Calculated properties

Calculations on Li2PdO2 (Immm) with r2SCAN yield a cell volume per atom of 10.3 Å³ per atom. As measured, Li2PdO2 (Immm) has a volume of 10.41 Å³/atom (diffraction). With PBE, we obtain for Pd7Pt (Fm-3m) a cell volume per atom of 15.4 Å³ per atom. With r2SCAN, we obtain for Ag(HF2)F2 (C2/m) a cell volume per atom of 11.8 Å³ per atom. With r2SCAN, we obtain for RbRuO3 (R-3) a cell volume per atom of 15.7 Å³ per atom. Calculations on Nb2AuC (P63/mmc) with r2SCAN yield a cell volume per atom of 15.0 Å³ per atom. Calculations on TlAsS2 (P-1) (non-spin-polarized) with r2SCAN+rVV10 yield a cell volume per atom of 25.9 Å³ per atom. As measured, TlAsS2 (P21/c) has a volume of 25.76 Å³/atom (diffraction). Calculations on KNaTe2 (P63/mmc) with r2SCAN+rVV10 yield a cell volume per atom of 37.0 Å³ per atom. Calculations on Ba3Al2Si3 (P-62m) with PBE yield a cell volume per atom of 30.5 Å³ per atom. Calculations on CsCuF4 (P4/nmm) with r2SCAN yield a cell volume per atom of 15.7 Å³ per atom. Calculations on CuCr2O4(SO4)2 (P-1) with r2SCAN yield a cell volume per atom of 12.9 Å³ per atom. Calculations on SnWO4 (I41md) with r2SCAN+U yield a cell volume per atom of 11.9 Å³ per atom. Experimentally, SnWO4 (Pnna) has a volume of 13.65 Å³/atom (diffraction). With optB86b-vdW, we obtain for LaTe3 (Cmcm) a cell volume per atom of 32.0 Å³ per atom. With r2SCAN+U, we obtain for CoFeF6 (P-1) a cell volume per atom of 12.7 Å³ per atom. With r2SCAN+rVV10, we obtain for Tl2O2(CO3) (Fmm2) a cell volume per atom of 12.2 Å³ per atom. With r2SCAN, we obtain for CrMnOsAl (F-43m) a cell volume per atom of 13.7 Å³ per atom. With r2SCAN+rVV10, we obtain for Li5CCl (P4/mmm) a cell volume per atom of 12.8 Å³ per atom. With PBEsol, we obtain for Li2Cu5S5 (P3m1) a cell volume per atom of 15.2 Å³ per atom. Calculations on BaFe2TeSe2 (Pm) with r2SCAN yield a cell volume per atom of 27.2 Å³ per atom. Calculations on YMg3N3 (P63/mmc) with r2SCAN yield a cell volume per atom of 13.1 Å³ per atom. Calculations on Ta3ReB4 (Immm) with PBE yield a cell volume per atom of 11.8 Å³ per atom. Calculations on ZnGe2P2 (P1) with r2SCAN yield a cell volume per atom of 20.5 Å³ per atom. Calculations on MgCuAl (Cmcm) with r2SCAN yield a cell volume per atom of 15.5 Å³ per atom. Calculations on YFeN2 (P4/nmm) with r2SCAN yield a cell volume per atom of 13.6 Å³ per atom. Calculations on rock salt ErSb with r2SCAN+rVV10 yield a cell volume per atom of 28.5 Å³ per atom. Experiment gives ErSb (Fm-3m) a volume of 28.46 Å³/atom (diffraction).